DFT results

L12 FePd3, spin-paired calculation by DFT (LDA) -> density of states N(E) averaged over approximately E_F ± 0.4 eV 2.244 states/eV per atom
Pt5Se6Te4 in P-3m1, +1.5% uniaxial strain along [1-100], other dimensions held by rVV10 -> density of states N(E) averaged over approximately E_F ± 0.4 eV 0.400 states/eV per atom, energy relative to the unstrained structure 2.421 meV per atom, σ (uniaxial, tension positive) 2.148 GPa
BaMn2Ge2 in I4/mmm, spins ferromagnetic by vdW-DF2 -> density of states N(E) averaged over approximately E_F ± 0.4 eV 0.772 states/eV per atom, spin polarization around the Fermi energy -31.08 %, maximum local spin moment 2.425 μB [measured: BaMn2Ge2 (I4/mmm): ordered moment = 3.66 μB (for Mn, 2 K, neutron powder diffraction)]
AgNiF4 in P21/c, spins up-up-down-down by BEEF-vdW -> density of states N(E) averaged over approximately E_F ± 0.4 eV 0.538 states/eV per atom, maximum local spin moment 1.247 μB, energy relative to the FM-initialized state 51.43 meV per Ni atom
YCoNi3Sn6 in Cm, -3% (001) biaxial strain, out-of-plane dimension fixed by DFT-r2SCAN -> density of states N(E) averaged over approximately E_F ± 0.4 eV 0.494 states/eV per atom, energy relative to the unstrained structure 26.35 meV per atom, mean biaxial stress (tension positive) -7.838 GPa
Sc2Pt8P in P4/mmm, under 3 GPa pressure by DFT-r2SCAN -> density of states N(E) averaged over approximately E_F ± 0.4 eV 0.364 states/eV per atom
TiNi3Ge2 in P63/mmc, -2.4% strain applied along the [0001] axis by SCAN -> density of states N(E) averaged over approximately E_F ± 0.4 eV 0.638 states/eV per atom
ZrWSn2S8 in C2/m by DFT-PBEsol -> density of states N(E) averaged over approximately E_F ± 0.4 eV 0.382 states/eV per atom
Gd2Mn2O7 in C2/m, under uniaxial strain of -3.6% in the [100] direction, other dimensions fixed by DFT-r2SCAN -> density of states N(E) averaged over approximately E_F ± 0.4 eV 0.219 states/eV per atom, spin polarization around the Fermi energy 100 %, maximum local spin moment 6.778 μB, energy relative to the unstrained structure 14.74 meV per atom, σ (uniaxial, tension positive) -8.645 GPa
HfWN2 in P-6, -1.6% equibiaxial strain in (10-10) by DFT-HSE06 -> density of states N(E) averaged over approximately E_F ± 0.4 eV 0.097 states/eV per atom
Mo3GaC2 in P63/mmc by DFT-HSE06 -> density of states N(E) averaged over approximately E_F ± 0.4 eV 0.539 states/eV per atom, G_H 126.1 GPa, Young's modulus E in the Hill approximation 322.9 GPa, C11 428.0 GPa, C12 166.0 GPa, C13 160.7 GPa
CoIr4Fe3 in I4/mmm by optB88-vdW -> density of states N(E) averaged over approximately E_F ± 0.4 eV 1.268 states/eV per atom, spin polarization around the Fermi energy 1.06 %, maximum local spin moment 2.105 μB
1T-VTe2 in P-3m1, opposite spins on successive (10-10) layers by rev-vdW-DF2 -> density of states N(E) averaged over approximately E_F ± 0.4 eV 0.829 states/eV per atom, maximum local spin moment 1.026 μB, energy relative to the solution obtained from ferromagnetic initial spins -0.71 meV per V atom
Ta8NbV5 in Pm, -3% uniaxial strain along [100] by DFT-r2SCAN -> density of states N(E) averaged over approximately E_F ± 0.4 eV 1.372 states/eV per atom, energy relative to the unstrained structure 4.584 meV per atom, σ (uniaxial, tension positive) -2.812 GPa
NbIrSi in Pnma by DFT-r2SCAN -> density of states N(E) averaged over approximately E_F ± 0.4 eV 0.333 states/eV per atom, G_H 134.1 GPa, Young's modulus E in the Hill approximation 343.7 GPa, Hill-averaged Poisson ratio 0.282, v_L (polycrystal) 6.136 km s⁻¹, shear sound speed (polycrystalline) 3.383 km s⁻¹
Sn4S4SeTe3 in P3m1, +1% equibiaxial strain in (0001) by rev-vdW-DF2 -> density of states N(E) averaged over approximately E_F ± 0.4 eV 0.363 states/eV per atom, energy relative to the unstrained structure 1.597 meV per atom, mean biaxial stress (tension positive) 0.954 GPa